DFT results

compound	space group	case	method	remark	result	observed
La3CuN3	P4/mmm	-	r2SCAN+rVV10, with independent particles	-	film's extinction coefficient k at 193 nm 1.43; film's refractive index n at 193 nm 2.05	-
Y4TeS2	No. 166	-	r2SCAN+rVV10	-	bulk modulus 74 GPa	-
ZrGe2O6	No. 162	-	r2SCAN	-	lattice thermal conductivity along a at 300 K by the Boltzmann equation in r2SCAN 17.75 W/(m K); lattice thermal conductivity along b at 300 K by the Boltzmann equation in r2SCAN 17.75 W/(m K); lattice thermal conductivity along c at 300 K by the Boltzmann equation in r2SCAN 15.90 W/(m K); free path beyond which half of the heat is carried at 300 K by the Boltzmann equation in r2SCAN 54.0 nm; mean lattice thermal conductivity with one isotope of each element at 300 K by the Boltzmann equation in r2SCAN 17.56 W/(m K); share of the heat-carrying phonons' scattering that is by four-phonon collisions at 300 K by the Boltzmann equation in r2SCAN 2.3 %	-
Ni3RhAl4	No. 123	-	r2SCAN	-	density 6.63 g/cm³; energy above competing phases 12 meV/atom; cohesive energy 5.00 eV/atom; states at Fermi level 0.33 per eV per atom	-
Sc2HfSe4	No. 12	-	r2SCAN, with independent particles	-	film's extinction coefficient k at 248 nm 1.64; film's refractive index n at 248 nm 2.60	-
TiW3	Fm-3m	(110) surface	r2SCAN	-	surface energy 3.0 J/m²	-
orthopyroxene MgGeO3	-	-	r2SCAN	-	highest vibration at Γ, without the longitudinal shift 920 cm⁻¹; share of the strongest infrared line between 770 and 1250 cm⁻¹ in the strength of all 5 %; strength of the strongest infrared line between 770 and 1250 cm⁻¹ 141 km/mol per formula unit; strength per volume of all the infrared lines between 770 and 1250 cm⁻¹ 5.90 km/mol per Å³; strongest infrared line between 770 and 1250 cm⁻¹ 860 cm⁻¹	highest zone-centre phonon 903 cm⁻¹ (powder, micro-Raman spectroscopy)
Cu2BeSnTe4	No. 82	-	r2SCAN	-	lattice thermal conductivity in its best direction at 300 K by the Boltzmann equation in r2SCAN 8.71 W/(m K); rise in the lattice thermal conductivity in r2SCAN at 300 K with one isotope of each element 2.5 %	-
As10Se3	No. 166	-	r2SCAN+D4	-	formation energy 0.0 eV per atom	-
Ag2SnTe2S	No. 36	(100) facet	r2SCAN	-	ionization potential 5.1 eV	-
Ti4Ni3	No. 148	-	r2SCAN	-	volume 14 Å³ per atom	-
La3GaO6	No. 36	-	r2SCAN	-	bulk modulus 124 GPa	-
Ni2FeSbO6	No. 146	-	HSE06	-	largest atomic moment 4.01 μB; magnetisation 0.00 T; lead of parallel spins over the best other order -25 meV per magnetic atom	-
MgFe4	I4/m	-	r2SCAN	-	density 6.28 g/cm³; energy above competing phases 152 meV/atom; cohesive energy 3.92 eV/atom; states at Fermi level 0.71 per eV per atom	-
hexagonal Li2O2	P63/mmc	-	PBE0	without LO-TO splitting	highest zone-center phonon frequency 909 cm⁻¹	highest zone-centre phonon 790 cm⁻¹ (powder, Raman)
SnS	Pnma	temperature: 300, carriers: holes, doping: 19	AMSET in r2SCAN with spin-orbit coupling	-	Seebeck coefficient with 10¹⁹ holes per cm³ at 300 K by AMSET 219 μV/K	-